Relaxed structures from a DFT study of interstitial Fe in GaSb (F-43m)

They can include metastable forms and reference structures, such as a clean host or a free molecule. Learned potentials proposed many of the starting structures, and made any amorphous part.

A periodic cell (FeGa27Sb27, charge +3, atomic moments summing to 4.2 μB), relaxed in r2SCAN+rVV10:
55
Lattice="9.157 0 -9.157 0 9.157 -9.157 9.157 9.157 0" pbc="T T T"
Sb 10.738 10.715 -16.774
Sb 13.765 13.72 -16.808
Sb 16.799 16.775 -16.8
Sb 13.756 10.662 -13.761
Sb 16.802 13.721 -13.767
Sb 13.808 16.821 -13.826
Sb 10.695 7.619 -13.748
Sb 7.667 10.715 -13.699
Sb 10.702 13.738 -13.737
Ga 6.159 6.116 -12.233
Ga 9.175 9.146 -12.223
Ga 12.215 12.146 -12.224
Fe 12.262 15.38 -12.18
Sb 10.697 4.575 -10.701
Sb 7.636 7.637 -10.685
Sb 13.744 7.615 -10.7
Sb 4.593 10.672 -10.69
Sb 10.68 10.66 -10.683
Sb 16.783 10.701 -10.734
Sb 7.632 13.718 -10.677
Sb 13.753 13.692 -10.692
Sb 10.612 16.819 -10.639
Ga 9.184 6.12 -9.188
Ga 6.119 9.178 -9.164
Ga 12.228 9.15 -9.18
Ga 9.166 12.212 -9.166
Ga 9.094 0.13 -9.073
Ga 6.185 3.034 -9.097
Ga 3.053 6.118 -9.129
Sb 13.709 10.7 -7.656
Sb 7.651 4.631 -7.634
Sb 4.597 7.639 -7.647
Sb 10.681 7.642 -7.65
Sb 7.641 10.681 -7.642
Sb 10.677 13.724 -7.64
Ga 6.215 0.13 -6.191
Ga 12.233 6.122 -6.175
Ga 3.057 3.072 -6.1
Ga 9.132 3.057 -6.148
Ga 0.016 6.118 -6.112
Ga 6.093 6.118 -6.103
Ga 3.061 9.149 -6.11
Ga 9.164 9.176 -6.12
Ga 6.117 12.212 -6.118
Sb 4.578 4.58 -4.584
Sb 7.632 7.641 -4.606
Sb 10.689 10.672 -4.596
Ga 3.066 0.003 -3.063
Ga 0.027 3.07 -3.071
Ga 6.092 3.074 -3.058
Ga 3.059 6.117 -3.063
Ga 9.105 6.121 -3.054
Ga 6.105 9.152 -3.06
Ga 3.071 3.073 -0.03
Ga 6.111 6.12 -0.016

A periodic cell (FeGa27Sb27, charge +3, atomic moments summing to 2.9 μB), relaxed in r2SCAN+rVV10 with forces of up to 0.16 eV/Å left:
55
Lattice="9.157 0 -9.157 0 9.157 -9.157 9.157 9.157 0" pbc="T T T"
Sb 10.735 10.708 -16.766
Sb 13.758 13.718 -16.809
Sb 16.801 16.76 -16.803
Sb 13.76 10.657 -13.766
Sb 16.798 13.717 -13.759
Sb 13.797 16.824 -13.827
Sb 10.7 7.613 -13.743
Sb 7.674 10.709 -13.701
Sb 10.72 13.749 -13.722
Ga 6.148 6.127 -12.234
Ga 9.178 9.137 -12.225
Ga 12.214 12.128 -12.227
Fe 12.273 15.404 -12.168
Sb 10.695 4.573 -10.698
Sb 7.634 7.635 -10.684
Sb 13.741 7.614 -10.703
Sb 4.596 10.674 -10.685
Sb 10.675 10.656 -10.68
Sb 16.775 10.696 -10.732
Sb 7.631 13.719 -10.682
Sb 13.739 13.674 -10.706
Sb 10.608 16.82 -10.647
Ga 9.182 6.118 -9.187
Ga 12.228 9.144 -9.183
Ga 6.124 9.177 -9.158
Ga 9.164 12.212 -9.171
Ga 9.092 0.143 -9.07
Ga 6.18 3.052 -9.1
Ga 3.051 6.126 -9.139
Sb 13.711 10.693 -7.661
Sb 7.658 4.626 -7.628
Sb 4.598 7.637 -7.65
Sb 10.678 7.644 -7.65
Sb 7.64 10.691 -7.64
Sb 10.681 13.719 -7.646
Ga 6.222 0.142 -6.194
Ga 12.237 6.129 -6.178
Ga 3.062 3.073 -6.104
Ga 9.15 3.073 -6.133
Ga 0.02 6.117 -6.106
Ga 6.095 6.118 -6.106
Ga 3.06 9.141 -6.107
Ga 9.159 9.175 -6.125
Ga 6.112 12.214 -6.118
Sb 4.583 4.576 -4.588
Sb 7.633 7.642 -4.609
Sb 10.687 10.67 -4.599
Ga 3.067 0.034 -3.059
Ga 0.024 3.071 -3.065
Ga 6.097 3.072 -3.062
Ga 3.062 6.101 -3.063
Ga 9.105 6.126 -3.052
Ga 6.103 9.144 -3.061
Ga 3.064 3.071 -0.025
Ga 6.105 6.116 -0.021

A periodic cell (FeGa27Sb27, charge +2, atomic moments summing to 3.6 μB), relaxed in r2SCAN+rVV10:
55
Lattice="9.157 0 -9.157 0 9.157 -9.157 9.157 9.157 0" pbc="T T T"
Ga 12.213 12.256 -18.256
Sb 10.674 10.705 -16.753
Sb 13.746 13.754 -16.747
Sb 16.791 16.827 -16.745
Ga 6.076 9.162 -15.216
Ga 12.196 9.209 -15.222
Ga 15.248 12.24 -15.21
Ga 9.175 12.262 -15.215
Ga 12.206 15.253 -15.231
Ga 18.281 15.261 -15.245
Sb 10.681 7.61 -13.735
Sb 7.617 10.703 -13.692
Sb 13.738 10.693 -13.699
Sb 16.788 13.746 -13.691
Sb 10.694 13.755 -13.685
Sb 13.714 16.786 -13.714
Ga 9.151 3.072 -12.164
Ga 3.056 9.161 -12.193
Ga 9.226 9.156 -12.184
Ga 15.268 9.186 -12.17
Ga 12.231 12.238 -12.185
Ga 15.232 15.273 -12.198
Ga 12.198 6.136 -12.146
Fe 7.459 10.516 -10.787
Sb 13.741 7.656 -10.656
Sb 4.583 10.699 -10.652
Sb 7.625 13.812 -10.651
Sb 10.68 4.59 -10.65
Sb 7.621 7.609 -10.647
Sb 10.729 10.694 -10.637
Sb 16.782 10.709 -10.647
Sb 13.737 13.751 -10.64
Sb 10.68 16.828 -10.637
Ga 9.108 12.192 -9.168
Ga 9.147 0.038 -9.122
Ga 6.108 3.075 -9.123
Ga 9.183 6.118 -9.089
Ga 15.242 6.153 -9.092
Ga 12.233 9.147 -9.089
Ga 12.176 15.258 -9.146
Ga 6.076 9.139 -9.035
Sb 7.621 4.592 -7.592
Sb 4.525 7.604 -7.577
Sb 10.698 7.639 -7.58
Sb 7.635 10.687 -7.551
Sb 13.744 10.707 -7.596
Sb 10.651 13.726 -7.616
Ga 6.12 6.131 -6.068
Ga 12.179 12.201 -6.094
Ga 9.188 9.146 -6.044
Sb 4.516 4.62 -4.592
Sb 7.621 7.652 -4.539
Sb 10.679 10.707 -4.529
Ga 6.071 3.189 -3.046
Ga 9.186 6.151 -3.036

A periodic cell (FeGa27Sb27, charge +1, atomic moments summing to 2.9 μB), relaxed in r2SCAN+rVV10:
55
Lattice="9.157 0 -9.157 0 9.157 -9.157 9.157 9.157 0" pbc="T T T"
Sb 10.683 10.632 -16.764
Sb 13.732 13.731 -16.795
Sb 16.789 16.773 -16.788
Ga 12.217 15.252 -15.26
Ga 15.266 18.294 -15.262
Ga 9.166 12.173 -15.235
Sb 10.712 7.582 -13.714
Sb 7.626 10.662 -13.73
Sb 13.754 10.736 -13.746
Sb 10.688 13.727 -13.744
Sb 16.801 13.734 -13.728
Sb 13.739 16.777 -13.739
Ga 9.18 9.15 -12.21
Ga 6.119 12.208 -12.2
Ga 12.2 12.217 -12.195
Ga 9.179 15.222 -12.185
Ga 15.264 15.256 -12.214
Ga 12.217 18.296 -12.219
Ga 12.072 5.992 -12.075
Sb 7.658 7.605 -10.699
Sb 13.71 7.576 -10.703
Sb 16.756 10.634 -10.678
Sb 4.578 10.673 -10.698
Sb 10.693 10.674 -10.689
Sb 7.646 13.715 -10.677
Sb 13.747 13.729 -10.688
Sb 10.691 16.783 -10.689
Sb 10.583 4.464 -10.584
Ga 12.211 9.147 -9.171
Ga 6.153 9.17 -9.204
Ga 9.172 12.186 -9.164
Ga 15.238 12.179 -9.157
Ga 6.124 15.232 -9.162
Ga 12.189 15.224 -9.177
Ga 9.158 18.283 -9.158
Ga 9.104 6.08 -9.098
Ga 3.073 12.15 -9.12
Sb 4.602 7.621 -7.712
Sb 7.595 4.524 -7.59
Sb 10.697 7.604 -7.649
Sb 7.647 10.676 -7.644
Sb 13.732 10.66 -7.623
Sb 10.684 13.716 -7.641
Ga 6.115 6.127 -6.112
Ga 3.131 9.136 -6.109
Ga 9.198 9.166 -6.143
Ga 6.147 12.228 -6.138
Ga 12.21 12.206 -6.114
Ga 9.169 15.236 -6.121
Fe 4.538 7.502 -4.553
Sb 7.703 7.621 -4.59
Sb 10.696 10.675 -4.58
Sb 4.53 4.593 -4.526
Ga 6.099 9.126 -3.115
Ga 9.119 12.147 -3.068

A periodic cell (FeGa27Sb27, charge +1, atomic moments summing to 2.9 μB), relaxed in r2SCAN+rVV10 with forces of up to 0.32 eV/Å left:
55
Lattice="9.157 0 -9.157 0 9.157 -9.157 9.157 9.157 0" pbc="T T T"
Ga 18.279 18.284 -18.297
Sb 16.759 16.749 -16.772
Sb 10.648 10.626 -16.741
Sb 13.71 13.738 -16.692
Ga 12.198 9.117 -15.216
Ga 9.133 12.183 -15.238
Ga 15.247 12.166 -15.203
Ga 18.282 15.23 -15.231
Sb 7.648 10.573 -13.755
Sb 10.673 7.575 -13.701
Sb 13.695 10.666 -13.696
Sb 10.64 13.705 -13.7
Sb 16.754 13.723 -13.695
Sb 13.702 16.778 -13.683
Ga 6.178 12.131 -12.281
Ga 9.154 9.092 -12.158
Ga 15.237 9.147 -12.184
Ga 12.177 12.194 -12.173
Ga 18.258 12.156 -12.192
Ga 15.221 15.235 -12.17
Ga 12.202 6.049 -12.144
Sb 7.574 7.621 -10.651
Sb 4.549 10.671 -10.668
Sb 10.643 10.669 -10.66
Sb 7.604 13.694 -10.662
Sb 10.582 4.566 -10.647
Sb 13.694 7.642 -10.648
Sb 16.746 10.663 -10.639
Sb 13.698 13.715 -10.648
Sb 10.649 16.76 -10.649
Ga 9.091 6.12 -9.098
Ga 15.199 6.068 -9.15
Ga 6.074 9.15 -9.105
Ga 12.156 9.157 -9.113
Ga 9.126 12.169 -9.106
Ga 15.226 12.197 -9.123
Ga 12.179 15.236 -9.126
Ga 12.104 3.097 -9.033
Sb 7.595 4.551 -7.589
Sb 4.544 7.605 -7.602
Sb 10.651 7.615 -7.599
Sb 7.6 10.659 -7.583
Sb 13.703 10.669 -7.602
Sb 10.649 13.716 -7.605
Ga 6.085 6.097 -6.071
Ga 9.118 9.117 -6.075
Ga 15.205 9.101 -6.105
Ga 12.142 12.158 -6.083
Ga 12.151 6.116 -6.036
Sb 4.558 4.519 -4.574
Sb 10.628 10.648 -4.551
Sb 7.593 7.614 -4.541
Ga 9.124 6.091 -3.031
Ga 12.152 9.139 -3.024
Fe 4.493 4.164 -1.577

A periodic cell (FeGa27Sb27, charge +1, atomic moments summing to 4.1 μB), relaxed in r2SCAN+rVV10 with forces of up to 0.12 eV/Å left:
55
Lattice="9.157 0 -9.157 0 9.157 -9.157 9.157 9.157 0" pbc="T T T"
Sb 10.654 10.668 -16.821
Sb 13.732 13.725 -16.781
Sb 16.795 16.781 -16.776
Ga 6.109 9.149 -15.256
Ga 12.191 9.216 -15.27
Ga 12.221 15.255 -15.252
Ga 9.183 12.186 -15.249
Sb 10.703 7.6 -13.716
Sb 7.635 10.678 -13.738
Sb 13.723 10.734 -13.742
Sb 10.694 13.723 -13.741
Sb 16.795 13.734 -13.719
Sb 13.739 16.785 -13.732
Ga 6.107 6.105 -12.206
Ga 3.056 9.148 -12.205
Ga 9.168 9.174 -12.189
Ga 6.128 12.209 -12.185
Ga 12.199 12.227 -12.179
Ga 9.186 15.23 -12.191
Ga 12.16 6.018 -12.106
Sb 16.719 10.581 -10.754
Sb 7.637 7.624 -10.681
Sb 4.575 10.677 -10.679
Sb 10.698 10.676 -10.668
Sb 7.651 13.726 -10.667
Sb 13.756 13.733 -10.669
Sb 10.697 16.778 -10.674
Sb 10.602 4.483 -10.63
Sb 13.709 7.586 -10.622
Ga 9.166 6.115 -9.156
Ga 15.264 12.147 -9.202
Ga 9.16 12.187 -9.153
Ga 6.121 9.169 -9.145
Ga 12.199 9.156 -9.125
Ga 3.065 12.192 -9.137
Ga 6.129 15.229 -9.132
Ga 12.21 15.241 -9.14
Sb 7.699 4.48 -7.713
Sb 4.598 7.601 -7.598
Sb 10.69 7.615 -7.621
Sb 7.642 10.676 -7.618
Sb 13.748 10.679 -7.623
Sb 10.678 13.716 -7.636
Ga 6.221 6.013 -6.164
Ga 9.182 9.155 -6.112
Ga 6.129 12.225 -6.116
Ga 12.203 12.204 -6.112
Ga 9.169 15.24 -6.108
Fe 4.495 7.448 -4.658
Sb 4.584 4.577 -4.578
Sb 7.684 7.588 -4.601
Sb 10.689 10.678 -4.569
Ga 6.005 9.038 -3.142
Ga 9.109 12.147 -3.057
Ga 9.128 9.131 -0.031

A periodic cell (FeGa27Sb27, atomic moments summing to 2.2 μB), relaxed in r2SCAN+rVV10 with forces of up to 0.26 eV/Å left:
55
Lattice="9.157 0 -9.157 0 9.157 -9.157 9.157 9.157 0" pbc="T T T"
Sb 10.672 10.74 -16.766
Sb 13.843 13.765 -16.817
Sb 16.834 16.808 -16.807
Ga 15.243 18.259 -15.279
Ga 9.102 12.142 -15.205
Sb 10.704 7.65 -13.78
Sb 13.767 10.68 -13.755
Sb 16.817 13.731 -13.76
Sb 13.695 16.718 -13.784
Sb 7.581 10.613 -13.698
Sb 10.675 13.693 -13.744
Ga 9.173 9.112 -12.203
Ga 6.088 12.194 -12.196
Ga 12.236 12.184 -12.224
Ga 9.172 15.248 -12.229
Ga 15.272 15.245 -12.239
Ga 12.215 18.283 -12.239
Sb 10.733 4.611 -10.794
Sb 7.656 7.574 -10.675
Sb 13.771 7.639 -10.716
Sb 4.569 10.656 -10.684
Sb 10.695 10.67 -10.707
Sb 16.812 10.68 -10.711
Sb 7.651 13.722 -10.71
Sb 13.751 13.722 -10.701
Sb 10.692 16.783 -10.694
Ga 9.23 6.049 -9.17
Ga 6.127 9.13 -9.169
Ga 12.247 9.159 -9.196
Ga 9.178 12.198 -9.177
Ga 15.282 12.187 -9.184
Ga 12.23 15.254 -9.178
Fe 10.774 4.496 -7.809
Sb 10.705 7.654 -7.67
Sb 7.651 10.669 -7.658
Sb 10.705 13.726 -7.656
Sb 7.657 4.539 -7.635
Sb 4.59 7.625 -7.643
Sb 13.758 10.67 -7.65
Ga 12.164 6.021 -6.198
Ga 6.138 6.091 -6.13
Ga 9.17 9.146 -6.122
Ga 3.072 9.188 -6.136
Ga 6.142 12.187 -6.118
Ga 12.23 12.197 -6.13
Ga 9.185 15.253 -6.13
Sb 4.61 4.567 -4.613
Sb 7.656 7.618 -4.604
Sb 10.704 10.671 -4.607
Ga 3.11 6.143 -3.124
Ga 6.14 9.152 -3.082
Ga 9.179 12.19 -3.082
Ga 3.12 3.118 -0.05
Ga 0.041 0.034 -0.011
Ga 6.172 6.141 -0.045

A periodic cell (FeGa27Sb27, atomic moments summing to 2 μB), relaxed in r2SCAN+rVV10 with forces of up to 0.11 eV/Å left:
55
Lattice="9.157 0 -9.157 0 9.157 -9.157 9.157 9.157 0" pbc="T T T"
Sb 10.699 10.681 -16.833
Sb 13.735 13.745 -16.835
Sb 16.802 16.762 -16.825
Ga 15.274 18.241 -15.286
Sb 10.662 7.638 -13.767
Sb 7.725 10.676 -13.827
Sb 13.731 10.69 -13.778
Sb 16.784 13.73 -13.78
Sb 10.692 13.758 -13.77
Sb 13.714 16.784 -13.756
Ga 12.197 12.2 -12.252
Ga 15.25 15.251 -12.262
Ga 12.14 6.124 -12.183
Ga 9.14 9.127 -12.207
Sb 7.61 13.716 -10.762
Sb 10.656 4.54 -10.706
Sb 7.601 7.614 -10.708
Sb 13.728 7.635 -10.711
Sb 4.575 10.688 -10.724
Sb 10.671 10.686 -10.717
Sb 16.79 10.678 -10.743
Sb 13.723 13.742 -10.739
Sb 10.664 16.773 -10.691
Ga 15.286 12.234 -9.251
Ga 9.148 6.094 -9.19
Ga 12.175 9.136 -9.189
Ga 6.098 9.173 -9.194
Ga 9.163 12.235 -9.199
Ga 12.217 15.25 -9.18
Sb 13.809 10.653 -7.757
Sb 7.62 4.58 -7.667
Sb 10.662 7.626 -7.655
Sb 4.571 7.655 -7.677
Sb 7.633 10.697 -7.679
Sb 10.732 13.7 -7.64
Ga 9.211 3.085 -6.171
Ga 6.118 6.153 -6.164
Ga 6.1 12.21 -6.155
Ga 3.097 3.024 -6.09
Ga 12.215 6.11 -6.145
Ga 3.046 9.154 -6.129
Ga 9.143 9.168 -6.14
Ga 9.18 15.233 -6.139
Fe 5.353 2.272 -5.39
Sb 4.557 4.73 -4.61
Sb 7.628 7.649 -4.614
Sb 10.677 10.671 -4.615
Ga 6.05 3.063 -3.133
Ga 9.145 6.109 -3.091
Ga 12.185 9.149 -3.061
Ga 6.085 9.155 -3.093
Ga 9.147 12.19 -3.112
Ga 6.113 6.096 -0.055
Ga 3.067 3.04 -0.033
Ga 9.143 9.168 -0.025

A periodic cell (FeGa27Sb27, charge +2, atomic moments summing to 3.6 μB), relaxed in r2SCAN+rVV10 with forces of up to 0.14 eV/Å left:
55
Lattice="9.157 0 -9.157 0 9.157 -9.157 9.157 9.157 0" pbc="T T T"
Sb 10.64 10.673 -16.831
Sb 13.731 13.729 -16.783
Sb 16.791 16.768 -16.775
Ga 12.183 9.237 -15.27
Ga 12.219 15.259 -15.253
Ga 15.265 18.295 -15.255
Ga 9.164 12.194 -15.235
Sb 10.696 7.604 -13.728
Sb 7.636 10.654 -13.738
Sb 13.736 10.729 -13.743
Sb 10.689 13.727 -13.742
Sb 16.794 13.738 -13.724
Sb 13.736 16.779 -13.733
Ga 6.102 6.107 -12.21
Ga 9.163 9.161 -12.184
Ga 6.134 12.18 -12.18
Ga 12.194 12.222 -12.184
Ga 9.178 15.219 -12.178
Ga 12.214 18.296 -12.205
Ga 12.191 6.045 -12.135
Sb 10.645 4.506 -10.667
Sb 7.628 7.613 -10.679
Sb 16.765 10.633 -10.703
Sb 4.576 10.655 -10.678
Sb 10.697 10.666 -10.679
Sb 7.647 13.706 -10.671
Sb 13.744 13.735 -10.68
Sb 10.696 16.768 -10.679
Sb 13.731 7.599 -10.636
Ga 9.161 6.112 -9.159
Ga 9.165 12.174 -9.164
Ga 15.234 12.169 -9.179
Ga 9.135 18.265 -9.178
Ga 6.122 9.165 -9.142
Ga 12.191 9.153 -9.135
Ga 3.079 12.194 -9.148
Ga 6.139 15.219 -9.14
Ga 12.196 15.229 -9.142
Sb 7.649 4.508 -7.671
Sb 4.578 7.609 -7.61
Sb 10.684 7.605 -7.624
Sb 7.642 10.674 -7.627
Sb 13.742 10.654 -7.623
Sb 10.674 13.7 -7.641
Ga 6.188 6.053 -6.126
Ga 9.174 9.161 -6.12
Ga 6.141 12.227 -6.128
Ga 12.19 12.183 -6.126
Ga 9.172 15.23 -6.12
Sb 4.584 4.522 -4.579
Fe 4.518 7.479 -4.648
Sb 7.677 7.606 -4.577
Sb 10.692 10.659 -4.571
Ga 6.058 9.112 -3.091
Ga 9.132 12.168 -3.077

A periodic cell (FeGa27Sb27, charge +2, atomic moments summing to 3.6 μB), relaxed in r2SCAN+rVV10:
55
Lattice="9.157 0 -9.157 0 9.157 -9.157 9.157 9.157 0" pbc="T T T"
Sb 10.655 10.682 -16.793
Sb 13.722 13.744 -16.773
Sb 16.787 16.806 -16.767
Ga 9.167 6.133 -15.269
Ga 12.173 9.166 -15.281
Fe 13.571 13.558 -13.861
Sb 10.681 7.64 -13.723
Sb 7.623 10.716 -13.713
Sb 13.722 10.658 -13.731
Sb 10.676 13.745 -13.729
Sb 16.825 13.746 -13.714
Sb 13.727 16.848 -13.719
Ga 9.173 3.041 -12.169
Ga 12.205 6.122 -12.199
Ga 9.128 9.153 -12.226
Ga 15.284 9.166 -12.173
Ga 15.219 15.243 -12.226
Ga 12.18 12.195 -12.117
Sb 10.687 4.594 -10.671
Sb 7.606 7.624 -10.687
Sb 13.727 7.636 -10.674
Sb 10.637 10.648 -10.655
Sb 4.579 10.714 -10.668
Sb 16.788 10.694 -10.661
Sb 7.623 13.745 -10.675
Sb 10.682 16.806 -10.663
Sb 13.731 13.742 -10.623
Ga 9.126 6.089 -9.166
Ga 6.071 9.154 -9.165
Ga 18.297 9.155 -9.153
Ga 6.123 3.04 -9.117
Ga 12.181 3.048 -9.139
Ga 3.027 6.137 -9.127
Ga 15.279 6.145 -9.14
Ga 12.229 9.174 -9.142
Ga 9.148 12.249 -9.144
Sb 10.629 7.658 -7.666
Sb 7.634 10.653 -7.654
Sb 7.619 4.597 -7.605
Sb 4.575 7.64 -7.613
Sb 13.722 10.698 -7.606
Sb 10.68 13.741 -7.617
Ga 6.125 0.035 -6.103
Ga 3.052 3.078 -6.084
Ga 9.151 3.05 -6.113
Ga 6.092 6.121 -6.085
Ga 12.176 6.221 -6.118
Ga 9.154 9.179 -6.068
Ga 6.176 12.201 -6.109
Sb 4.567 4.601 -4.565
Sb 7.626 7.637 -4.575
Sb 10.684 10.702 -4.571
Ga 3.029 0.038 -3.011
Ga 6.09 3.085 -3.044
Ga 9.155 6.147 -3.018

A periodic cell (FeGa27Sb27, atomic moments summing to 2.2 μB), relaxed in r2SCAN+rVV10 with forces of up to 0.16 eV/Å left:
55
Lattice="9.157 0 -9.157 0 9.157 -9.157 9.157 9.157 0" pbc="T T T"
Sb 10.683 10.687 -16.789
Sb 13.753 13.72 -16.809
Sb 16.788 16.788 -16.791
Ga 9.162 12.206 -15.266
Ga 18.297 15.257 -15.256
Ga 12.252 15.231 -15.22
Sb 13.772 10.694 -13.767
Sb 10.688 7.63 -13.746
Sb 7.634 10.684 -13.739
Sb 16.775 13.722 -13.745
Sb 10.646 13.761 -13.72
Sb 13.729 16.839 -13.727
Fe 13.66 13.793 -13.58
Ga 9.158 9.144 -12.224
Ga 12.221 12.231 -12.206
Ga 15.202 15.239 -12.215
Sb 10.682 4.579 -10.691
Sb 7.621 7.596 -10.716
Sb 13.743 7.63 -10.696
Sb 4.582 10.684 -10.689
Sb 10.71 10.672 -10.712
Sb 16.786 10.686 -10.684
Sb 7.633 13.734 -10.683
Sb 10.669 16.802 -10.673
Sb 13.711 13.761 -10.607
Ga 9.151 0.008 -9.15
Ga 6.111 3.041 -9.151
Ga 9.16 6.1 -9.156
Ga 6.104 9.129 -9.183
Ga 12.224 9.143 -9.16
Ga 9.184 12.203 -9.187
Ga 6.114 15.262 -9.162
Ga 3.008 6.124 -9.123
Sb 7.669 10.643 -7.68
Sb 7.63 4.58 -7.63
Sb 4.579 7.633 -7.63
Sb 10.721 7.595 -7.622
Sb 13.733 10.682 -7.632
Sb 10.662 13.729 -7.618
Ga 6.152 12.18 -6.16
Ga 6.116 0.003 -6.117
Ga 6.105 6.102 -6.104
Ga 9.183 9.131 -6.114
Ga 3.057 9.166 -6.11
Ga 12.209 12.206 -6.106
Sb 4.578 4.576 -4.583
Sb 7.632 7.637 -4.585
Sb 10.677 10.684 -4.585
Ga 6.109 3.051 -3.058
Ga 3.055 6.102 -3.058
Ga 6.115 9.164 -3.057
Ga 9.153 12.202 -3.054
Ga 3.03 0.013 -3.038
Ga 9.141 6.125 -3.033
Ga 3.046 3.04 -0.012

A periodic cell (FeGa27Sb27, charge -1, atomic moments summing to 2.7 μB), relaxed in r2SCAN+rVV10 with forces of up to 0.34 eV/Å left:
55
Lattice="9.157 0 -9.157 0 9.157 -9.157 9.157 9.157 0" pbc="T T T"
Sb 13.847 13.661 -16.905
Sb 10.739 10.651 -16.824
Sb 16.847 16.727 -16.849
Ga 12.338 15.185 -15.369
Ga 15.355 18.299 -15.351
Ga 9.168 12.145 -15.332
Ga 14.333 13.08 -14.358
Sb 16.916 13.564 -13.939
Sb 10.696 7.582 -13.765
Sb 7.672 10.645 -13.75
Sb 13.777 16.885 -13.773
Sb 13.691 10.598 -13.682
Sb 10.619 13.708 -13.744
Fe 12.984 14.5 -12.98
Ga 15.376 15.099 -12.41
Ga 9.164 9.081 -12.212
Ga 12.169 12.096 -12.155
Ga 6.138 12.183 -12.228
Sb 7.579 7.565 -10.752
Sb 10.7 4.554 -10.715
Sb 13.76 7.59 -10.706
Sb 4.646 10.65 -10.68
Sb 16.829 10.649 -10.744
Sb 7.705 13.698 -10.724
Sb 10.736 16.777 -10.723
Sb 10.615 10.622 -10.623
Sb 13.75 13.704 -10.611
Ga 9.185 6.123 -9.214
Ga 12.211 9.094 -9.17
Ga 15.338 12.14 -9.167
Ga 3.089 12.187 -9.209
Ga 6.167 15.217 -9.249
Ga 9.198 18.292 -9.196
Ga 3.102 6.131 -9.141
Ga 6.262 9.194 -9.116
Ga 9.099 12.116 -9.082
Sb 7.67 4.579 -7.669
Sb 13.755 10.641 -7.672
Sb 10.746 13.7 -7.704
Sb 10.7 7.596 -7.618
Sb 4.645 7.653 -7.647
Sb 7.486 10.854 -7.463
Ga 9.124 9.203 -6.234
Ga 9.25 15.207 -6.179
Ga 6.129 6.08 -6.121
Ga 3.075 9.11 -6.113
Ga 12.241 12.179 -6.132
Sb 4.611 4.543 -4.605
Sb 7.664 7.641 -4.633
Sb 10.714 10.634 -4.631
Ga 3.096 0.043 -3.067
Ga 3.08 6.064 -3.083
Ga 9.152 6.125 -3.078
Ga 6.124 9.102 -3.077
Ga 9.22 12.171 -3.106

A periodic cell (FeGa27Sb27, charge -1, atomic moments summing to 1.3 μB), relaxed in r2SCAN+rVV10 with forces of up to 0.38 eV/Å left:
55
Lattice="9.157 0 -9.157 0 9.157 -9.157 9.157 9.157 0" pbc="T T T"
Sb 13.797 13.711 -16.885
Sb 10.74 10.644 -16.83
Sb 16.842 16.73 -16.844
Ga 9.204 12.168 -15.331
Ga 12.337 15.267 -15.335
Ga 14.331 13.031 -14.361
Sb 16.89 13.633 -13.866
Sb 10.694 7.573 -13.77
Sb 7.69 10.667 -13.764
Sb 13.796 16.909 -13.779
Sb 13.659 10.563 -13.655
Sb 10.703 13.655 -13.716
Fe 13.022 14.466 -13.031
Ga 15.344 15.191 -12.384
Ga 9.151 9.078 -12.227
Ga 6.145 12.185 -12.231
Ga 12.123 12.02 -12.12
Sb 10.703 4.558 -10.715
Sb 7.58 7.585 -10.728
Sb 13.764 7.581 -10.705
Sb 16.837 10.641 -10.746
Sb 4.645 10.662 -10.681
Sb 7.713 13.699 -10.73
Sb 13.712 13.653 -10.704
Sb 10.739 16.771 -10.726
Sb 10.578 10.581 -10.584
Ga 3.12 6.105 -9.183
Ga 9.186 6.122 -9.206
Ga 12.229 9.089 -9.154
Ga 3.087 12.192 -9.204
Ga 15.336 12.166 -9.21
Ga 6.172 15.21 -9.239
Ga 9.2 18.282 -9.196
Ga 6.253 9.212 -9.101
Ga 9.074 12.124 -9.065
Sb 7.675 4.567 -7.678
Sb 4.648 7.63 -7.665
Sb 13.772 10.666 -7.691
Sb 10.747 13.696 -7.715
Sb 10.69 7.612 -7.609
Sb 7.452 10.875 -7.436
Ga 6.204 0.007 -6.199
Ga 9.106 9.221 -6.227
Ga 9.238 15.198 -6.185
Ga 6.138 6.075 -6.128
Ga 3.074 9.086 -6.137
Ga 12.243 12.18 -6.14
Sb 4.617 4.541 -4.612
Sb 7.679 7.622 -4.635
Sb 10.713 10.643 -4.633
Ga 3.091 0.041 -3.062
Ga 3.084 6.061 -3.087
Ga 9.196 6.099 -3.101
Ga 6.144 9.084 -3.076
Ga 9.217 12.177 -3.102

A periodic cell (FeGa27Sb27, charge -2, atomic moments summing to 1.9 μB), relaxed in r2SCAN+rVV10 with forces of up to 0.25 eV/Å left:
55
Lattice="9.157 0 -9.157 0 9.157 -9.157 9.157 9.157 0" pbc="T T T"
Sb 13.856 13.671 -16.888
Sb 10.744 10.66 -16.819
Sb 16.846 16.728 -16.848
Ga 9.206 12.185 -15.305
Ga 12.383 15.195 -15.308
Ga 15.347 18.299 -15.344
Ga 14.296 13.052 -14.326
Sb 16.897 13.578 -13.938
Sb 10.682 7.58 -13.767
Sb 7.683 10.66 -13.766
Sb 13.777 16.914 -13.762
Sb 13.708 10.548 -13.697
Sb 10.661 13.705 -13.69
Fe 13.005 14.466 -13.007
Ga 15.318 15.108 -12.443
Ga 9.149 9.083 -12.209
Ga 12.193 12.063 -12.183
Ga 6.139 12.177 -12.228
Sb 7.554 7.55 -10.775
Sb 10.694 4.562 -10.711
Sb 13.762 7.59 -10.694
Sb 4.634 10.658 -10.673
Sb 16.824 10.658 -10.749
Sb 7.699 13.7 -10.722
Sb 13.696 13.702 -10.657
Sb 10.735 16.773 -10.721
Sb 10.624 10.619 -10.634
Ga 9.181 6.149 -9.204
Ga 12.205 9.096 -9.156
Ga 3.098 12.211 -9.198
Ga 15.311 12.181 -9.207
Ga 6.162 15.206 -9.245
Ga 9.2 18.298 -9.198
Ga 3.106 6.115 -9.142
Ga 6.266 9.193 -9.127
Ga 9.105 12.112 -9.091
Sb 7.675 4.571 -7.676
Sb 4.645 7.649 -7.658
Sb 13.769 10.655 -7.686
Sb 10.743 13.7 -7.7
Sb 10.729 7.581 -7.584
Sb 7.491 10.851 -7.469
Ga 9.135 9.202 -6.238
Ga 9.242 15.193 -6.174
Ga 6.135 6.081 -6.128
Ga 3.07 9.091 -6.12
Ga 12.242 12.173 -6.135
Sb 4.612 4.544 -4.606
Sb 7.674 7.637 -4.634
Sb 10.709 10.641 -4.622
Ga 3.092 0.047 -3.065
Ga 3.078 6.071 -3.081
Ga 9.152 6.112 -3.081
Ga 6.132 9.083 -3.074
Ga 9.21 12.192 -3.115
